Calculations on cubic W2TiTa (space group Pm-3m) with optB86b-vdW yield a calculated VBM–CBM gap of 0.0 eV. Calculations on Hf6SnBi2 (space group P-62m) with PET-OMat-S (machine-learned potential) yield a formation energy per atom of -0.1 eV per atom. Calculations on hexagonal BiSnAu2 (space group P-6m2) (P-6m2 ordering, 50% unlike pairs) with r2SCAN+D3(BJ) (remark: doubtful: it includes the strain energy of another functional's geometry) yield a relative energy vs. P3m1 ordering of 0.507 meV atom⁻¹. With r2SCAN+D3(BJ)-ATM, we obtain for triclinic C3H5N9 (space group P-1) a mean atomic volume of 10 Å3/atom. In the lab, C3H5N9 (P-1) shows a volume of 9.92 Å³/atom (150 K, diffraction). With rev-vdW-DF2, we obtain for 1T-VTe2 (+3% equibiaxial strain in (0001)) a DOS within ~0.2 eV of E_F of 0.873 states/eV per atom, an average Fermi velocity of 2.017 10⁵ m/s, a spin polarization near the Fermi level of 61.85 %, a maximum local spin moment of 1.228 Bohr magnetons, a MAE per unit volume (positive for easy-axis anisotropy) of -2.259 MJ/m³ and a M_orb for the most magnetic atomic species of -0.023 Bohr magnetons. With DFT (r2SCAN), we obtain for hexagonal CrMoTa2N4 (space group P-6m2) a formation energy per atom of -0.7 eV per atom. With vdW-DF2, we obtain for hexagonal AlNiPdTi (space group P-6m2) (-1% equibiaxial strain in (10-10)) (remark: doubtful: the differences between the cells may be largely numerical noise or rounding) a DOS within ~0.2 eV of E_F of 0.784 states/eV per atom. Calculations on cubic TiMnF6 (space group Fm-3m) with DFT (r2SCAN) yield a mean atomic volume of 16 Å3/atom. Calculations on Y2ScInN (space group P4/mmm) with AM05 yield an elastic stiffness coefficient c33 of 188.9 GPa, an elastic stiffness coefficient c44 of 79.69 GPa, a Hill-averaged Poisson ratio of 0.200, a polycrystalline longitudinal sound velocity of 5.843 km s⁻¹, a transverse acoustic velocity v_T in polycrystalline form of 3.580 km s⁻¹ and a θ_D from the mean sound velocity of 431.1 K. With PET-OMAD-S (machine-learned potential), we obtain for rhombohedral Zn8Y3Ca (space group R3m) a Hill shear modulus of 35.33 GPa, a polycrystalline Young's modulus (Hill) of 89.86 GPa, an elastic stiffness coefficient c11 of 114.3 GPa, an elastic stiffness coefficient c12 of 42.22 GPa, an elastic stiffness coefficient c13 of 40.11 GPa and an elastic stiffness coefficient c33 of 116.6 GPa. With hybrid DFT (HSE06), we obtain for cubic CoTa7 (space group Im-3m) a DOS within ~0.2 eV of E_F of 0.779 states/eV per atom. With PET-OMat-S (machine-learned potential), we obtain for monoclinic Co3WMo (space group Cc) a mean atomic volume of 13 Å3/atom.